First-principles data

At the HSE06 level, low-pressure Mg₃BN₃ (uniaxial ε_[11̄00] = +3%, ε⊥ = 0) shows a calculated minimum vertical band gap of 2.301 eV.
According to HSE06, MgZrIrIn intermetallic (F4̄3m) has an E_form of -0.64 eV/atom.
According to optB88-vdW, TiMo5 (Cmmm) has a cell volume per atom of 15.9 A^3/atom.
According to r2SCAN-L, Ga₄PN₂Sb (R3m) (remark: doubtful: the cells may differ in a second way, such as a distortion that only some of them made, so their differences needn't come from the stated change) has a DOS within ~0.2 eV of EF of 0.199 states/eV per atom.
At the LAK level, Ba₃Mg₃AsN₂H₃ (R3) shows an average electron effective mass of 0.54 m0.
According to PBEsol, MgAl₂O₄ spinel (under biaxial strain of -1.6% in the (111) plane) has an elastic strain energy of 7.055 meV atom⁻¹ and a mean in-plane stress σ∥ (positive = tensile) of -7.256 GPa.
At the MACE-MPA-0 (machine-learned potential) level, the potassium selenide KSe₈ (I4/mmm) shows a Voigt–Reuss–Hill shear modulus of 2.15 GPa, a VRH-averaged elastic modulus E of 6.21 GPa, a Poisson's ratio from the Hill-averaged bulk and shear moduli of 0.441, a longitudinal wave speed cL in a polycrystal of 2.437 km/s, a transverse acoustic velocity vT in polycrystalline form of 0.791 km/s and an elastic-constant Debye temperature TD of 81.21 K.
As measured, RuTe2 (Pa-3) at ambient pressure has a highest zone-centre phonon of 247 cm⁻¹ (single crystal, 80 K, far-infrared reflectance peak). At the r2SCAN level, RuTe2 (Pa-3) (at 1 GPa) (remark: without LO-TO splitting) shows a highest optical phonon frequency at Γ of 232 cm^-1.